| Compound | Space group | Case | Method | Remark | Result | experiment |
|---|---|---|---|---|---|---|
| cubic cesium lead bromide | Pm-3m | under +3% shear between [110] and [001] | PBEsol+D3(BJ) | - | hole mass (harmonic mean over directions) 0.146 m_e | unstrained CsPbBr3 (Pnma): hole mass 0.24 m_e (single crystal, angle-resolved photoelectron spectroscopy) |
| SnGeSiS6 | Cc | - | r²SCAN | doubtful | hole mass (harmonic mean over directions) 1.274 m_e | - |
| HAlO2 | - | 2D sheet | r²SCAN+D4 | doubtful: the differences between the cells may be largely numerical noise or rounding | hole mass (harmonic mean over directions) 0.771 m_e | - |
| ZrGe2O6 | C222 | same cell size and shape as TiGe2O6 | r²SCAN | doubtful | hole mass (harmonic mean over directions) 2.650 m_e | - |
| Mo2W2S7Se | - | 2D sheet, biaxially strained in plane by +1% | GFN1-xTB (tight binding) | - | hole mass (harmonic mean over directions) 1.132 m_e; energy relative to the unstrained cell 2.264 meV/atom; mean in-plane stress, positive in tension 1.161 N/m | - |
| WMoSe4 | - | sheet, +3% biaxial strain in its plane | r²SCAN | - | hole mass (harmonic mean over directions) 1.913 m_e; energy relative to the unstrained cell 24.79 meV/atom; mean in-plane stress, positive in tension 4.015 N/m | - |
| zinc-blende gallium phosphide | F-43m | - | GGA-PBE | - | hole mass (harmonic mean over directions) 0.213 m_e | hole mass 0.67 m_e (sphalerite) |
| Li2PbO3 | Cmc21 | - | GGA-PBEsol | - | hole mass (harmonic mean over directions) 1.609 m_e | - |
| GaScO3 | R32 | - | GGA-PBEsol | doubtful | hole mass (harmonic mean over directions) 1.408 m_e | - |
| Zn5MgS6 | Cm | external pressure of 6 GPa | GGA-PBE | - | hole mass (harmonic mean over directions) 0.510 m_e | - |
| GeSc4Te7 | P-3m1 | - | rev-vdW-DF2 | - | hole mass (harmonic mean over directions) 0.366 m_e | - |
| Hf2Si3C5 | R3m | (0001) biaxial strain, ε = +1% | GGA-PBE | - | hole mass (harmonic mean over directions) 0.491 m_e; energy relative to the unstrained cell 2.629 meV/atom; mean in-plane stress, positive in tension 3.319 GPa | - |
| ZrSn2N4 | Pm | - | r²SCAN | doubtful | hole mass (harmonic mean over directions) 1.548 m_e | - |
| YGa2AlO6 | R3 | - | GGA-PBE | - | hole mass (harmonic mean over directions) 2.450 m_e | - |
| TiSc2BaO6 | R32 | - | PBE+U+D3(BJ)-ATM | doubtful | hole mass (harmonic mean over directions) 1.526 m_e | - |
| TiSnBa2O6 | P4/mmm | - | r²SCAN | doubtful | hole mass (harmonic mean over directions) 1.457 m_e | - |